First-principles data

Formula & Symmetry & Case & Functional & Remark & Result & experiment \\
\hline
Sc5SnSe4 & I4/m & - & DFT-r2SCAN & - & lattice parameter a 8.791 Å; cell parameter along the c axis 5.573 Å; ρ$_{calc}$ 5.085 g cm⁻³; mean nearest-neighbour distance 2.757 Å & - \\
Pt$_{2}$Sn$_{2}$Te$_{10}$V & P$\bar{3}$m1 & - & rev-vdW-DF2 & - & net magnetization 0.11 μB per atom & - \\
AgSbSn & P3m1 & biaxial ε$_{∥}$ = +1%, (0001) plane & HSE12s & - & N(E) within ~0.2 eV of E$_{F}$ 0.371 states/eV per atom; mean Fermi speed 8.841 10⁵ m/s & - \\
Ge$_{4}$NbTi$_{2}$Zr$_{3}$ & Amm2 & biaxial ε$_{∥}$ = +0.8%, (100) plane & PBEsol+SOC & - & N(E) within ~0.2 eV of E$_{F}$ 0.844 states/eV per atom & - \\
BaCu2SnS4 & I222 & at 2 GPa & mTASK & - & computed E$_{g}$^dir 1.546 eV & BaCu2SnS4 (P31) at ambient pressure: band gap = 2.05 eV \\
Co$_{4}$PdPt$_{3}$ & Cm & - & DFT-PBEsol & - & N(E) within ~0.2 eV of E$_{F}$ 0.948 states/eV per atom; spin polarization P close to the Fermi level -70.14 %; maximum local spin moment 1.902 μB & - \\
AsBGa$_{2}$P$_{2}$ & I$\bar{4}$m2 & - & DFT-PBEsol & - & volume 17.7 Å3/atom & - \\
orthorhombic GeS & Pnma & - & r2SCAN+rVV10 & - & volume 21.1 Å3/atom & volume = 20.54 Å³/atom (diffraction) \\
CdCs$_{4}$Ge$_{2}$Zn & C2/m & - & r2SCANh & - & computed energy band gap 0.98 eV & - \\
Fe$_{10}$Si & C2/m & spin polarization neglected & DFT-PBEsol & doubtful: the cells may differ in a second way, such as a distortion that only some of them made, so their differences needn't come from the stated change & ρ$_{calc}$ 8.653 g cm⁻³; mean nearest-neighbour distance 2.254 Å & - \\
Mn$_{3}$O$_{6}$W & R$\bar{3}$ & uniaxial strain ∥ [11$\bar{2}$0]: -1% & DFT-r2SCAN & not the ground state & net magnetization 1.50 μB per atom & - \\
Ga$_{2}$S$_{2}$SeTeZn & P1 & uniaxial strain ∥ [001]: +1.6% & DFT-r2SCAN & - & strong optical absorption onset E$_{onset}$ at 10 μm⁻¹ 2.765 eV; reflectance at 589 nm 25.38 %; optical constant n at 589 nm 3.030; absorption index k at 589 nm 0.039; optical constant n at 193 nm 2.176; absorption index k at 193 nm 2.139 & - \\
BaCs$_{2}$O$_{2}$ & P$\bar{1}$ & - & DFT-r2SCAN & - & reciprocal of the direction-averaged inverse hole effective mass 2.951 m₀ & - \\
GaAlBP3 & Cm & on the lattice of GaAlBAs3 & DFT-PBEsol & doubtful & conduction-band effective mass 0.36 m₀ & - \\
MgO$_{8}$W$_{2}$Zn & P2 & - & DFT-PBEsol & - & lowest ω$_{opt}$(Γ) (< 0 if imaginary) 95.22 1/cm; ε$_{∞}$ (isotropic average) 4.938; zero-frequency electronic refractive index (directional average) 2.222 & - \\
SeTe & C2/m & - & DFT (LDA) & doubtful: it relaxed to a cell whose proportions differ from the given one's by over 8% & volume 28.8 Å3/atom & - \\
GaNTi$_{6}$ & R$\bar{3}$ & - & AM05 & - & N(E) within ~0.2 eV of E$_{F}$ 0.983 states/eV per atom & - \\
Mn2Pt3Al & P4mm & on the lattice of Mn2Au3Al & DFT-r2SCAN & - & net magnetization 1.46 μB per atom & - \\
O$_{4}$TiZr & C2/m & uniaxial strain ∥ [001]: +3% & rigid-ion Morse (force field) & - & volume 13.7 Å3/atom & - \\
Ce$_{2}$CuGa$_{3}$Pd$_{4}$ & P$\bar{4}$m2 & - & DFT-r2SCAN & - & net magnetization 0.22 μB per atom & - \\
Ir$_{3}$Pt$_{3}$Rh$_{2}$ & C222 & - & OFR2 & - & N(E) within ~0.2 eV of E$_{F}$ 1.278 states/eV per atom & - \\
HfIrIn5 & P4/mmm & - & DFT-HSE06 & - & computed energy band gap 0.00 eV & - \\
MoSe$_{3}$Ta$_{2}$Te$_{3}$ & P3m1 & - & SCAN+rVV10 & - & N(E) within ~0.2 eV of E$_{F}$ 0.504 states/eV per atom & - \\
As$_{4}$BGa$_{2}$In & P$\bar{4}$m2 & - & DFT-r2SCAN & - & computed E$_{g}$^dir 0.471 eV & - \\
Al$_{2}$Co$_{3}$Ta & P4/mmm & - & DFT-r2SCAN & - & lowest ω$_{opt}$(Γ) (< 0 if imaginary) 118.2 1/cm & - \\
CuPt$_{12}$Ti$_{3}$ & P4/mmm & cell parameters taken from Mn$_{3}$Pt$_{12}$Cu & DFT (LDA) & - & N(E) within ~0.4 eV of E$_{F}$ 0.587 states/eV per atom & - \\
CoHfIn$_{5}$ & P4/mmm & - & DFT-r2SCAN & - & second-order elastic constant C$_{33}$ 145.7 GPa; second-order elastic constant C$_{44}$ 30.93 GPa; VRH Poisson's ratio 0.321; aggregate compressional wave velocity V$_{P}$ 3.898 km s⁻¹; polycrystalline shear wave velocity 2.000 km s⁻¹; Debye temperature (elastic) 242.9 K & - \\
Eu2H3Cl & P-3m1 & - & DFT-r2SCAN & - & maximum local spin moment 6.564 μB & - \\
AgF$_{6}$KNaRb & F$\bar{4}$3m & - & SevenNet-0 (machine-learned potential) & - & volume 16.7 Å3/atom & - \\
Ti2Mo2C3N & R-3m & - & DFT-PBEsol & - & incompressibility 318 GPa & - \\
Si$_{2}$SnZr$_{5}$ & I4/mcm & cell parameters taken from Ti$_{5}$SnSi$_{2}$ & DFT-PBEsol & - & N(E) within ~0.4 eV of E$_{F}$ 0.721 states/eV per atom & - \\
AuLa & P6$_{3}$/mmc & - & r2SCAN+rVV10 & - & ΔH$_{f}$ -0.73 eV per atom & - \\